We ran r²SCAN on ZrTiNb in C2/m and found that its imaginary part of the dielectric constant due to interband transitions at 3 eV is 17 and its imaginary part of the dielectric constant due to interband transitions at 5 eV is 9.0.
We ran HSE on CoTaSe2 in P21/c and found that its theoretical band gap is 0.20 eV.
We ran r²SCAN on Sc₂Pt₄GaGe in Amm2 and found that its mean Sc Bader volume is 10.2 Å³, its mean Pt Bader volume is 21.5 Å³, its mean Ga Bader volume is 12.3 Å³ and its mean Ge Bader volume is 13.7 Å³.
We ran r²SCAN+U+rVV10 on CsRbV₂Br₈ in R3̄ and found that its in-plane electron effective mass m*ab is 16 mₑ and its electron m* (∥ c) is 19 mₑ.
When Ag₂Pd₃Se₆ in C2/m is calculated with r²SCAN, the energy width ΔE of the hyperbolic window is 0.00 eV and the average interband ε₂ between 800 and 2500 nm is 37.
We ran r²SCAN+U on TmYCr₂O₈ in F222 and found that its shortest Cr–O distance is 1.69 Å, its shortest Tm–O distance is 2.27 Å and its shortest Y–O distance is 2.29 Å.
When CeAu₂In in Fm3̄m is calculated with r²SCAN, the maximum spin moment within an atomic sphere is 0.92 Bohr magnetons.
We ran r²SCAN on YAuIn in P6̄2m and found that its bulk elastic modulus is 93 GPa.
We ran r²SCAN on Sc₃RuPd₂ in P4/mmm and found that its imaginary part of the dielectric constant due to interband transitions at 3 eV is 8.4 and its imaginary part of the dielectric constant due to interband transitions at 5 eV is 12.
We ran HSE on Bi₂O₃(SeO₄) in P1 and found that its theoretical band gap is 1.66 eV.
We ran r²SCAN+U+rVV10 on Cs₂CrCl₅ in P4/mmm and found that its net magnetization is 0.00 Bohr magnetons per atom.
We ran r²SCAN on Ni₂RuPtAl₄ in R3̄m and found that its imaginary part of the dielectric constant due to interband transitions at 3 eV is 9.4 and its imaginary part of the dielectric constant due to interband transitions at 5 eV is 6.7.
We ran r²SCAN on Ni₈Ru in I4/mmm and found that its Ni 3d PDOS per atom integrated over occupied states is 8.8, its occupied Ni 3d band centre relative to EF is -2.38 eV, its Ru 4d PDOS per atom integrated over occupied states is 7.4 and its occupied Ru 4d band centre relative to EF is -3.28 eV.
When Pd₄CuGaAs in P4/mmm is calculated with r²SCAN, the average interband ε₂ between 800 and 2500 nm is 34.
We ran r²SCAN on Sr₃CuTe₂O₉ in P3̄m1 and found that its ΔHf is -1.95 eV per atom.
When CsV3O6(SeO3)2 (P63) is measured, the volume is 14.33 Å³/atom (298 K, diffraction). When CsV3O6(SeO3)2 in P63 is calculated with r²SCAN, the mean atomic volume is 14.3 Å^3/atom.
We ran r²SCAN on MnPaPu₂O₈ in P1̄ and found that its DOS effective mass md* of the conduction band is 8.6 mₑ, its electron effective density of states (Nc) at 300 K is 6.3e+20 cm^-3, its separation between the lowest conduction band and the next one of the same spin is 0.02 eV, its opposite-spin CB edge relative to the overall CB minimum is 0.93 eV, its mh is 4.2 mₑ and its valence band DOS mass is 2.4 mₑ.
When Mn₃Pd₄Zn in I4/mmm is calculated with r²SCAN, the D(EF) is 0.14 per eV per atom.
We ran r²SCAN on Mg₃IrAl₃Ge₂ in P6̄2m and found that its Ge 4p PDOS per atom integrated over occupied states is 3.7 and its occupied Ge 4p band centre relative to EF is -2.79 eV.
When Ca₃In₂P₄ in Pnnm is calculated with r²SCAN shifted to the HSE06 gap, the theoretical E_onset − Eg is 0.17 eV, the photon energy hν at the 10 per micron onset of direct absorption is 2.77 eV, the linear absorption coefficient (direct transitions, 589 nm) is 2.6 per μm and the limiting efficiency of a 0.5-micrometre-thick solar cell based on the direct absorption spectrum is 26.3 %.
When Pd₁₂ZnSb₃ in P4/mmm is calculated with r²SCAN, the bulk elastic modulus is 161 GPa.
As measured, V2O5 (Pmmn) has a cohesive energy of 5.6292 eV per atom (0 K) and a density of 3.34 g/cm³. We ran r²SCAN on V₂O₅ in P1̄ and found that its formation energy relative to the convex hull is 100 meV atom⁻¹, its energy of cohesion is 5.74 eV per atom and its ρ_calc is 3.17 g/cc.
When RbIO3 in R3m is calculated with r²SCAN, the Bader partial charge averaged over Rb sites is 0.89 e, the Bader partial charge averaged over I sites is 2.67 e and the Bader partial charge averaged over O sites is -1.18 e.
When HgFe₂Cl₈ in C2/m is calculated with r²SCAN+U+rVV10, the shortest Fe–Cl distance is 2.15 Å and the shortest Hg–Cl distance is 2.68 Å.
When Sc6C2NS3 in C2/m is calculated with r²SCAN, the imaginary part of the dielectric constant due to interband transitions at 3 eV is 6.8 and the imaginary part of the dielectric constant due to interband transitions at 5 eV is 7.5.
We ran r²SCAN on LiTb₅Sn₃ in P6₃/mcm and found that its shear modulus is 34.6 GPa, its tensile modulus is 87.5 GPa, its Poisson ratio is 0.26, its ρ_calc is 7.96 g/cc, its bulk modulus is 61.4 GPa and its elastic anisotropy index Aᵁ is 0.08.
When K₂Be₅As₄ in Cmcm is calculated with r²SCAN, the c-axis hole effective mass is 0.24 mₑ, the effective mass of holes in the a direction is 0.67 mₑ and the b-axis hole effective mass is 0.82 mₑ.
When Sc₃Mg₇ in C2/m is calculated with r²SCAN, the Re εr at 633 nm wavelength is -7.8 and the imaginary part of the dielectric function at 633 nm is 19.
We ran HSE on ZnCoF5 in C2/c and found that its size of the largest magnetic moment inside any cobalt atomic sphere is 3.17 Bohr magnetons and its size of the largest magnetic moment inside any fluorine atomic sphere is 0.14 Bohr magnetons.
We ran r²SCAN+rVV10 on Ag₂Te₃ in Immm and found that its imaginary part of the dielectric constant due to interband transitions at 0.5 eV is 44, its imaginary part of the dielectric constant due to interband transitions at 0.75 eV is 32, its imaginary part of the dielectric constant due to interband transitions at 1 eV is 12, its imaginary part of the dielectric constant due to interband transitions at 1.25 eV is 6.6, its imaginary part of the dielectric constant due to interband transitions at 1.5 eV is 4.6 and its imaginary part of the dielectric constant due to interband transitions at 2 eV is 2.3.
When RbCuCrCl₆ in C2 is calculated with r²SCAN+U+rVV10, the ΔHf is -1.36 eV per atom.
We ran r²SCAN on Ca₂LaRuO₆ in Pc and found that its elastic stiffness constant C44 is 67.5 GPa, its elastic stiffness constant C55 is 54.3 GPa, its elastic stiffness constant C66 is 75.5 GPa, its elastic stiffness constant C15 is -2.3 GPa, its elastic stiffness constant C25 is 14.7 GPa and its elastic stiffness constant C35 is -14.2 GPa.